Computed values

layered lithium cobalt oxide, at 10 GPa | r²SCAN | volume 8 Å³ per atom [lab value: LiCoO2 (R-3m) at ambient pressure: volume 8.04 Å³/atom (298 K, diffraction)]
GaAu (P4/nmm, tetragonal) | LDA | volume 17 Å³ per atom [lab value: GaAu (Pnma): volume 17.14 Å³/atom (diffraction)]
LaAuGe (P6_3mc, hexagonal), (0001) plane strained biaxially by -0.75% | PET-MAD-S 1.6 (machine-learned potential) (remark: doubtful) | volume 24 Å³ per atom [lab value: unstrained LaAuGe (P63mc): volume 23.45 Å³/atom (diffraction)]
TlSe-type thallium indium disulfide (I4/mcm, tetragonal) | r²SCAN | volume 26 Å³ per atom [lab value: TlInS2 (P63/mmc): volume 23.43 Å³/atom (diffraction)]
B1 lead telluride | PET-OMat-S (machine-learned potential) | volume 35 Å³ per atom [lab value: volume 33.60 Å³/atom (diffraction)]
Cd4Se3S (P-43m, cubic) | PET-OMAD-S (machine-learned potential) | volume 27 Å³ per atom
wurtzite AlN (P63mc) | PET-OMAD-S+D3(BJ) (machine-learned potential) | volume 10 Å³ per atom [lab value: volume 10.43 Å³/atom (diffraction)]
B1 zinc telluride | PET-OMAD-S (machine-learned potential) | volume 23 Å³ per atom [lab value: ZnTe (F-43m): volume 28.22 Å³/atom (diffraction)]
B2 MgLa, uniaxial [001] strain of +1% | GGA-PBE | volume 31 Å³ per atom [lab value: unstrained MgLa (Pm-3m): volume 31.05 Å³/atom (diffraction)]
sinoite (disilicon dinitride oxide), at 3 GPa | GGA-PBEsol | volume 12 Å³ per atom [lab value: Si2N2O (Cmc21) at ambient pressure: volume 11.70 Å³/atom (diffraction)]
WRe (Pm-3m) | PET-OMAD-S (machine-learned potential) | volume 15 Å³ per atom
AlB2-type yttrium diboride | r²SCAN | volume 12 Å³ per atom [lab value: volume 12.12 Å³/atom (diffraction)]
SiGe (P-6m2, hexagonal) | LDA | volume 21 Å³ per atom
tantalum nitride (TaN) (P6_3/mmc, hexagonal) | r²SCAN | volume 11 Å³ per atom [lab value: volume 9.89 Å³/atom (diffraction)]
rock-salt magnesium oxide | SCAN | volume 9 Å³ per atom [lab value: volume 9.34 Å³/atom (diffraction)]
WGeSi (I4mm, tetragonal) | r²SCAN | volume 14 Å³ per atom